DFT results

At the LDA level, Hf5In7Ga5Sn3 [No. 22] shows a formation energy from the elements of -0.3 eV/atom. According to r2SCAN, the (110) facet of MgGeV2O8 [No. 81] (remark: may be polar) has a specific surface energy of 0.8 J/m². According to r2SCAN, Hf4Ti2TlPbB10 [No. 31] has a density ρ of 10.43 g cm⁻³, a decomposition energy ΔEd (compound minus competing phases) of 52 meV/atom, a crystal binding energy relative to isolated atoms of 6.53 eV/atom and an electronic density of states at the Fermi level N(EF) of 0.16 per eV per atom. According to r2SCAN, the (010) surface of CuMg23Cd7InO32 [P1] (remark: may be polar) has a specific surface energy of 1.3 J/m². According to r2SCAN, CsSc9Se12 [No. 157] has an average surface energy γ_avg of the Wulff particle of 0.30 J/m², a percentage area of the main crystallographic form in the equilibrium habit of 53 %, a Wulff shape flatness of 2.79, a degree of elongation of the equilibrium particle shape of 1, a Wulff shape sphericity Ψ of 0.73 and a formation energy of a 5 nm nanoparticle of -1.812 eV/atom. According to r2SCAN, the (100) facet of Ca3SbO [No. 221] has a specific surface energy of 0.2 J/m². According to r2SCAN+rVV10, SbSBr [No. 62] has a formation energy from the elements of -0.5 eV/atom. At the HSE06 level, BaIn2Te2 [No. 166] shows a calculated bandgap energy of 0.9 eV. At the r2SCAN level, NiPd3Cu2In2 [C2/m] shows a formation energy from the elements of -0.3 eV/atom. At the r2SCAN level, Ti9Au2Si2C4N2 [No. 166] shows an atomic volume of 12 Å³/atom. According to r2SCAN, Y2AgSe [No. 63] has a magnetic moment per atom of 0.0 μ_B/atom. According to r2SCAN+rVV10, BiIn3S6 [No. 11] has an atomic volume of 23 Å³/atom. According to r2SCAN, the (100) surface of AgCu2O4 [P21/c] has a WF of 6.0 eV. When K2Cu2ThS4 (C2/m) is measured, the band gap is 2.17 eV (optical measurement). According to DD-r2SCANH with spin-orbit coupling, K2Cu2ThS4 [C2/m] has a calculated bandgap energy of 2.5 eV. At the r2SCAN level, the (0001) surface of Co2AgTe [P-3m1] shows a specific surface energy of 0.1 J/m². At the r2SCAN level, the (0001) facet of TlAl3Mo3O11 [No. 186] (remark: may be polar) shows a specific surface energy of 1.0 J/m². At the r2SCAN level, the (100) facet of Mn2FeRh4Sb [No. 123] shows a specific surface energy of 1.7 J/m². According to r2SCAN, Tl2SiF6 [No. 164] has a bulk modulus B of 31 GPa. According to the study of a defect (r2SCAN, along one configuration coordinate), the Ni_Cu defect in Cu2CdGeSe3S [No. 8] has an acceptor-related photoluminescence bandwidth (room temperature) of 0.18 eV. According to HSE06+D3, Cd5(SH)S4Cl [Pmn21] has a calculated minimum direct band gap of 2.29 eV, a calculated band-gap energy (incl. SOC) of 2.28 eV and a decomposition energy ΔEd (compound minus competing phases) of 12 meV/atom. According to HSE06, TaZn2P3 [No. 36] has a calculated bandgap energy of 0.7 eV. As measured, Ir3Si2 (hexagonal, P63/mmc) has a density of 15.22 g/cm³. At the r2SCAN level, Ir3Si2 [P-3m1] (no spin) shows a density ρ of 14.89 g cm⁻³, a crystal binding energy relative to isolated atoms of 6.82 eV/atom and an electronic density of states at the Fermi level N(EF) of 0.196 per eV per atom. According to r2SCAN, the (100) facet of Ru3Nb4O14 [No. 136] has a WF of 5.8 eV. According to r2SCAN+rVV10, AgZn2AlTe4 [No. 121] has a density ρ of 5.52 g cm⁻³, a decomposition energy ΔEd (compound minus competing phases) of 5 meV/atom and a crystal binding energy relative to isolated atoms of 3.00 eV/atom.